CuO8P2Zn2 (No. 2) by DD-RSH-CAM (remark: doubtful) → calculated widest gap near the Fermi level 7.377 eV
Ge (C2/m) by GGA-PBEsol (remark: doubtful: the cells may differ in a second way, such as a distortion that only some of them made, so their differences needn't come from the stated change) → lattice constant a 3.781 Å, lattice constant b 3.766 Å
CLaSc (No. 59), (0 1 0) face, film thickness 4.6 Å by r²SCAN → mean distance to the nearest neighbour 2.288 Å, distance between the film's outermost nuclei 2.425 Å, shortest distance between two atoms 2.175 Å
Zr5Se4 (I4/m), (001) surface, 7.2 Å film by r²SCAN → density of states within about 0.2 eV of the Fermi level 0.726 states/eV per atom
H3Li2N2Na (No. 6), C-for-N substitution (C_N) (4-fold site), 1/8 substitution by r2SCAN+D3(BJ) → net spin moment of the cell 1 μB, largest spin moment on one atom 0.188 μB
Na3Sr2CaSb2Bi (Amm2) by PET-OMat-S (machine-learned potential) (remark: without LO-TO splitting) → highest zone-center phonon 195 cm-1
GeO8Sc4 (No. 12) by HSE → formation energy -3.18 eV/atom
ordered Hf0.5Zr1.5N (No. 65), neutral interstitial H (H_i), supercell of 24 atoms by r²SCAN → largest shift of a host atom 0.047 Å
Na3LiAu4Br8 (R-3m) by GGA-PBEsol → density 4.959 g/cm³, mean distance to the nearest neighbour 2.518 Å, lattice constant a 8.735 Å, lattice constant c 22.85 Å, mean distance from Li to its 6 nearest neighbours 2.748 Å, mean distance from Na to its 6 nearest neighbours 2.936 Å
MoPd7 (No. 69), Zn-for-Pd substitution (Zn_Pd) (next to 2 Mo and 10 Pd), 1/28 substitution by GGA-PBEsol (remark: doubtful: it relaxed to a cell whose proportions differ from the given one's by over 8%) → density of states within about 0.4 eV of the Fermi level 0.958 states/eV per atom
In7As2Sb5 (C2/m) by LDA → density of states within about 0.4 eV of the Fermi level 0.568 states/eV per atom
ClCs3F2 (No. 164), (10-10) face, film thickness 11.4 Å by r²SCAN → ionization potential 5.59 eV
Pb4S4SeSr4Te3 (No. 160) by OFR2 → electron effective mass 0.25 m_e
Co3Si (No. 139), (1 0 0) face, film thickness 7.1 Å by GGA-PBEsol → work function 4.90 eV
Mo8NbW2 (No. 12), (1 1 0) face, film thickness 8.3 Å by GGA-PBEsol → surface energy 3.52 J/m2
L12 Fe3Ga by GGA-PBEsol → volume 11.7 Å³/atom [experiment: volume 12.67 Å³/atom (diffraction)]
AsFO (No. 33), Sn-for-As substitution (Sn_As), 1/8 substitution by GW (G₀W₀@r2SCAN) (remark: doubtful) → calculated widest gap near the Fermi level 2.983 eV
MgInGaO4 (Imma), Si substituting for In, 1 in 4 by HSE → calculated widest gap near the Fermi level 3.359 eV, calculated gap between filled and empty levels 0.000 eV
lanthanum orthochromite (LaCrO3) (No. 167) by r²SCAN (remark: not the ground state) → density 6.714 g/cm³, mean distance to the nearest neighbour 2.067 Å, lattice constant a 5.552 Å, lattice constant c 13.28 Å, mean distance from Cr to its 6 nearest neighbours 1.983 Å [experiment: a = 5.53, c = 13.354 Å (diffraction); LaCrO3 (Pnma): density 6.7 g/cm³]
disodium hexachloropalladate (Na2PdCl6), neutral antisite Na on the Pd sublattice (Na_Pd) in a sheet, relative to the pure elements, supercell of 36 atoms by SevenNet-0 (machine-learned potential) (remark: doubtful) → formation energy 1.26 eV
SrRuNiO6 (P312), (11-20) surface, 10.0 Å film by TASK → largest spin moment on one atom 1.250 μB
MgPb4S4Se (No. 44), (1 0 0) face, film thickness 4.1 Å by LDA → surface energy 0.45 J/m2
K2O4Rb2Rh (No. 12) by r²SCAN → largest spin moment on one atom 1.474 μB
BaPtSr (No. 156), neutral Sr vacancy (V_Sr), supercell of 27 atoms by HSE → density of states within about 0.4 eV of the Fermi level 0.428 states/eV per atom
ScBiSb2S6 (Cm) by PET-MAD-S 1.6+D3(BJ) (machine-learned potential) → highest zone-centre vibration of the computed cell 339.6 cm⁻¹, energy of mixing from BiSbS3 and ScSbS3 in the C2/m structure 10.93 meV/atom
F6MnNaRb2 (No. 139), Co-for-Mn substitution (Co_Mn), 1/4 substitution by N12 (remark: doubtful: the moment doesn't fit the electron count, so bands are partly filled on this k-mesh) → net spin moment of the cell 15.01 μB, largest spin moment on one atom 3.445 μB
As3Ga2In4Sb3 (No. 6), neutral As vacancy (V_As) (site 3 of 3), relative to the pure elements, supercell of 24 atoms by HSE (remark: doubtful: it includes the strain energy of another functional's geometry) → formation energy 2.77 eV
Ga2MgTi2 (No. 127) by PET-MAD-S 1.6 (machine-learned potential) → lowest optical phonon at the zone centre (negative if imaginary) 133.7 cm⁻¹
Cu2GeTe4Zn (No. 121), Hg-for-Cu substitution (Hg_Cu), 1/8 substitution by r2SCAN+rVV10 (remark: doubtful: it includes the strain energy of another functional's geometry) → substitution energy 0.59 eV
Al2GaHf3NiPd2, (010)-cut slab, film thickness ca. 12 Å, Miller–Bravais indices {10-10} in the hexagonal parent, Au substitution at the outermost Pd positions by GGA-PBEsol → mean distance to the nearest neighbour 2.589 Å, height between the outermost atoms 10.55 Å, distance from a replaced site to the nearest atom of the rest of the film 2.662 Å
Al2O7Si2 (No. 14), neutral antisite Si on the Al sublattice (Si_Al), relative to the pure elements, supercell of 44 atoms by LDA (remark: doubtful: it includes the strain energy of another functional's geometry) → formation energy 4.42 eV
Bi2PdSn6 (No. 157) by optB88-vdW → density of states within about 0.4 eV of the Fermi level 0.450 states/eV per atom